{"compound": "ScAu2In", "space_group": "Fm-3m", "method": "r2SCAN+rVV10", "remark": "doubtful: it includes the strain energy of another functional's geometry", "enthalpy of formation [eV per atom]": -0.70}
{"compound": "Na2SiO3", "space_group": "Cmc21", "method": "DFT (PBE)", "cell parameter a [Å]": 10.62, "cell parameter along the b axis [Å]": 6.155, "unit-cell parameter c [Å]": 4.878, "theoretical density [g cm⁻³]": 2.542, "mean NN distance [Å]": 1.862, "mean Si–neighbor distance (4 nearest neighbors) [Å]": 1.656, "experiment": "a = 10.43, b = 6.02, c = 4.81 Å (diffraction, on the paper's own axes), density = 2.61 g/cm³ (orthorhombic, 293 K)"}
{"compound": "LaY2LuO6", "space_group": "P3m1", "method": "RPBE", "calculated bandgap [eV]": 4.04}
{"compound": "tetragonal Pb5SSe4(110) surface", "space_group": "I4/mmm, #139", "system": "6.1 Å film", "method": "DFT (PBEsol)", "remark": "doubtful", "surface formation energy [J/m²]": 0.17}
{"compound": "rhombohedral CaF2HfO2(11-20) surface", "space_group": "R3m, #160", "system": "3.7 Å film", "method": "DFT (LDA)", "conduction band minimum below the vacuum level [eV]": 1.87}
{"compound": "tetragonal CdO2Zn", "space_group": "P4/mmm, #123", "method": "optB88-vdW", "polycrystalline shear modulus in the Voigt-Reuss-Hill approximation [GPa]": 60.09, "Hill-averaged Young's modulus [GPa]": 159.7, "excess enthalpy over a mechanical mixture of Fm-3m CdO and Fm-3m ZnO [meV/atom]": 108.2, "VRH Poisson's ratio": 0.329, "speed of sound (longitudinal, polycrystalline) [km s⁻¹]": 5.662, "v_t (polycrystal) [km s⁻¹]": 2.858}
{"compound": "Al3InP2Sb2", "space_group": "Cm", "system": "(010) surface, 10.6 Å film", "method": "DFT (PBEsol)", "conduction band minimum below the vacuum level [eV]": 4.24}
{"compound": "hexagonal Ni2SSe(11-20) surface", "space_group": "P-6m2, #187", "system": "7.1 Å film", "method": "RPBE", "density of states within about 0.2 eV of the Fermi energy [states/eV per atom]": 1.064}